First-principles data

Calculations on monoclinic SiSn [Cm] ((010) plane strained biaxially by -2%) with PET-OMAD-S (machine-learned potential) yield a V/N of 26.1 Å^3/atom.

With DFT (PBE), we obtain for tetragonal N2TiZr [P4/mmm] (at 1.5 gigapascals) a V/N of 10.9 Å^3/atom.

With EAM (force field), we obtain for B2 AgMg (at 6 gigapascals) a V/N of 18.4 Å^3/atom. In experiments on AgMg (Pm-3m) at ambient pressure, the volume is 18.00 Å³/atom (diffraction).

With PET-OMat-S (machine-learned potential), we obtain for Si7C [P-43m] (+1.6% biaxial strain in the (111) plane) a V/N of 17.9 Å^3/atom.

With SevenNet-l3i5 (machine-learned potential), we obtain for MnP-type nickel monosilicide [Pnma] ((001) plane strained biaxially by -0.5%) a V/N of 12.2 Å^3/atom. When unstrained NiSi (Pnma) is measured, the volume is 12.10 Å³/atom (diffraction).

Calculations on MgAl2TiO6 [P4/mmm] with SCAN yield a V/N of 9.2 Å^3/atom.

Calculations on orthorhombic CrO4W [Cmmm] with DFT (PBE) yield a V/N of 10.7 Å^3/atom.

With DFT (PBE), we obtain for tetragonal NbP (niobium monophosphide) [I41md] ((001) plane strained biaxially by -0.8%) a V/N of 16.0 Å^3/atom.

Calculations on trigonal As2O6Sr [P-31m] with PET-OMat-S (machine-learned potential) yield a V/N of 13.0 Å^3/atom.

With DFT (PBEsol), we obtain for orthorhombic CoFeNi [Amm2] ((001) plane strained biaxially by +1.5%) a V/N of 10.8 Å^3/atom.

With DFT (PBE), we obtain for trigonal Ga2InO6Sc [P-3m1] a V/N of 11.7 Å^3/atom.

With PET-MAD-S 1.6 (machine-learned potential), we obtain for orthorhombic AlB4Zr [Pmmm] ((001) plane strained biaxially by +1%) a V/N of 9.8 Å^3/atom.

Calculations on Ir2NiSi6 [I4/mmm] with DFT (r2SCAN) yield a V/N of 14.5 Å^3/atom.

With PET-MAD-S 1.6 (machine-learned potential), we obtain for rhombohedral N5Sc4Y [R-3m] ((10-10) plane strained biaxially by -1.6%) a V/N of 11.6 Å^3/atom.

With DFT (r2SCAN), we obtain for monoclinic MgSSe3Zn3 [Pm] ((001) plane strained biaxially by -2%) a V/N of 22.3 Å^3/atom.

Calculations on monoclinic Li4NbO6Y [C2] with DFT (PBEsol) yield a V/N of 10.1 Å^3/atom.